PtTe (R-3m): theory against experiment

Lattice constant c: calculated: DFT-PBE 20.51 Å; vdW-DF3-opt2 20.13 Å; LAK 21.71 Å; PBE0 20.12 Å; RPBE 21.4 Å; MS2 19.86 Å; BLYP 22.46 Å; DFT-PBEsol 19.83 Å; vdW-DF-cx 19.91 Å; revTPSS 20 Å; DFT-r2SCAN 20.67 Å; OFR2 20.27 Å; SCAN 20.57 Å; DFT (LDA) 19.69 Å | lab: 19.794 Å (single crystal, 200 K, single-crystal X-ray diffraction)
Lattice constant a: calculated: PBE0 3.986 Å; MS2 3.956 Å; LAK 4.048 Å; DFT-PBE 4.004 Å; r2SCAN+D4 3.968 Å; r2SCAN+D3 3.962 Å; DFT-r2SCAN 3.974 Å; revPBE 4.037 Å; DFT (LDA) 3.935 Å; vdW-DF2 4.126 Å; PBE+D3 3.972 Å; rev-vdW-DF2 3.986 Å; DFT-PBEsol 3.957 Å; BEEF-vdW 4.044 Å | lab: 3.963 Å (diffraction); 3.953 Å (single crystal, 200 K, single-crystal X-ray diffraction)
Superconducting temperature: calculated: PBEsol + spin-orbit coupling, by McMillan's formula 0.5 K; r2SCAN, by McMillan's formula 0.27 K; r2SCAN, by Allen and Dynes formula 0.27 K; Eliashberg theory (on r2SCAN's linear response, with PBEsol's spin-orbit correction), by isotropic Eliashberg theory 0.2 K; PBEsol + spin-orbit coupling, by Allen and Dynes formula 0.5 K; isotropic Eliashberg theory in r2SCAN 0.2 K; DFT-r2SCAN 0.22 K; anisotropic Eliashberg theory in PBEsol 0.4 K; anisotropic Eliashberg theory in r2SCAN 0.2 K; isotropic Eliashberg theory in PBEsol 0.4 K; PBEsol + spin-orbit coupling 0.41 K | lab: 0.57 K (by resistivity, susceptibility and heat capacity, on single crystals)